When HfO2 (P21/c) is measured, the highest zone-centre phonon is 773 cm⁻¹ (Raman scattering). tetragonal hafnium oxide was studied in DFT (PBE) (remark: without LO-TO splitting), where its highest phonon wavenumber at q = 0 (without LO–TO splitting) equals 651 cm-1.
paraelectric lithium tantalate was studied in DFT (PBEsol) (remark: without LO-TO splitting), where its highest phonon wavenumber at q = 0 (without LO–TO splitting) equals 904 cm-1.
Within rVV10, orthorhombic ordered Sn0.5Ge0.5Te (space group Pmn2_1, No. 31) (remark: without LO-TO splitting) is found to have a highest phonon wavenumber at q = 0 (without LO–TO splitting) of 164 cm-1.
rhombohedral PbSnSe2 (space group R-3m, No. 166) (-3.6% equibiaxial strain in (10-10), other strain components zero) was studied in PET-MAD-S 1.6 (machine-learned potential) (remark: without LO-TO splitting), where its highest phonon wavenumber at q = 0 (without LO–TO splitting) equals 150 cm-1.
Within PET-OMAD-S (machine-learned potential), tetragonal ZnCa2O2Cl2 (space group I4/mmm, No. 139) (at 10 GPa) (remark: without LO-TO splitting) is found to have a highest phonon wavenumber at q = 0 (without LO–TO splitting) of 691 cm-1.
trigonal ordered HgSe0.5Te0.5 (space group P3m1, No. 156) was studied in DFT (PBE) (remark: without LO-TO splitting), where its highest phonon wavenumber at q = 0 (without LO–TO splitting) equals 147 cm-1.
beta-lithium aluminide (space group Fd-3m, No. 227) (+2% equibiaxial strain in (111), other strain components zero) was studied in DFT (PBE) (remark: without LO-TO splitting), where its highest phonon wavenumber at q = 0 (without LO–TO splitting) equals 381 cm-1.
MnAs2O6 (space group P-31m) was studied in PET-OMat-S (machine-learned potential) (remark: without LO-TO splitting), where its highest phonon wavenumber at q = 0 (without LO–TO splitting) equals 698 cm-1.
orthorhombic MoTi (space group Cmmm, No. 65) (applied [100]–[010] shear of +2.25%) was studied in DFT (PBEsol) (remark: without LO-TO splitting), where its highest phonon wavenumber at q = 0 (without LO–TO splitting) equals 236 cm-1.
rhombohedral ordered InP0.8As0.2 (space group R3m, No. 160) was studied in PET-MAD-S 1.6 (machine-learned potential) (remark: without LO-TO splitting), where its highest phonon wavenumber at q = 0 (without LO–TO splitting) equals 334 cm-1.
Within PET-OMat-S (machine-learned potential), CsYGa4H4 (space group P2/m) (remark: without LO-TO splitting) is found to have a highest phonon wavenumber at q = 0 (without LO–TO splitting) of 1322 cm-1.
hexagonal PdCoNi2 (space group P-6m2, No. 187) was studied in EAM (force field) (remark: without LO-TO splitting), where its highest phonon wavenumber at q = 0 (without LO–TO splitting) equals 293 cm-1.
Measurements on WSi2 (I4/mmm) find a highest zone-centre phonon of 450 cm⁻¹ (film, Raman scattering). C11b tungsten disilicide was studied in revPBE (remark: without LO-TO splitting), where its highest phonon wavenumber at q = 0 (without LO–TO splitting) equals 445 cm-1.
1T-HfSe2 (space group P-3m1) (+0.5% biaxial strain in the (0001) plane) was studied in PET-OMat-S+D3(BJ) (machine-learned potential) (remark: without LO-TO splitting), where its highest phonon wavenumber at q = 0 (without LO–TO splitting) equals 218 cm-1.
Within MACE-MPA-0+D3(BJ) (machine-learned potential), Cu2InGaO4 (space group P-3m1) (+1.2% biaxial strain in the (0001) plane) (remark: without LO-TO splitting) is found to have a highest phonon wavenumber at q = 0 (without LO–TO splitting) of 676 cm-1.
tetragonal ordered In0.5Sc0.5N (space group P4/mmm, No. 123) was studied in SevenNet-l3i5 (machine-learned potential) (remark: without LO-TO splitting), where its highest phonon wavenumber at q = 0 (without LO–TO splitting) equals 472 cm-1.
rock salt yttrium monoselenide (space group Fm-3m, No. 225) ((001) plane strained biaxially by -2.4%) was studied in MACE-MPA-0 (machine-learned potential) (remark: without LO-TO splitting), where its highest phonon wavenumber at q = 0 (without LO–TO splitting) equals 201 cm-1.
Within DFT (r2SCAN), an ultrathin sheet of GaIn3Se3S (in-plane strain: +0.75%, biaxial) (remark: without LO-TO splitting) is found to have a highest phonon wavenumber at q = 0 (without LO–TO splitting) of 294 cm-1.
rhombohedral ordered In0.5Al0.5P (space group R3m, No. 160) (at 8 GPa) was studied in DFT (PBEsol) (remark: without LO-TO splitting), where its highest phonon wavenumber at q = 0 (without LO–TO splitting) equals 466 cm-1.
Within SevenNet-0 (machine-learned potential), TaNbP2 (space group P3m1) (remark: doubtful: it relaxed to a cell whose proportions differ from the given one's by over 8%; without LO-TO splitting) is found to have a highest phonon wavenumber at q = 0 (without LO–TO splitting) of 452 cm-1.
Within DFT (PBEsol), trigonal Si2CGe (space group P3m1, No. 156) (ε_[0001] = -2.4%, uniaxial) (remark: without LO-TO splitting) is found to have a highest phonon wavenumber at q = 0 (without LO–TO splitting) of 736 cm-1.
Within PET-MAD-S 1.6+D3(BJ) (machine-learned potential), an ultrathin sheet of SnZrS4 (+3% in-plane uniaxial strain perpendicular to the shortest lattice vector, other dimensions fixed) (remark: without LO-TO splitting) is found to have a highest phonon wavenumber at q = 0 (without LO–TO splitting) of 345 cm-1.
MgZnO2 (space group R-3m) (+2.4% uniaxial strain along [0001], other dimensions held) was studied in DFT (PBE) (remark: without LO-TO splitting), where its highest phonon wavenumber at q = 0 (without LO–TO splitting) equals 505 cm-1.
Within PBE+D3(BJ), trigonal SnHfS4 (space group P-3m1, No. 164) ((0001) plane strained biaxially by -1.2%) (remark: without LO-TO splitting) is found to have a highest phonon wavenumber at q = 0 (without LO–TO splitting) of 362 cm-1.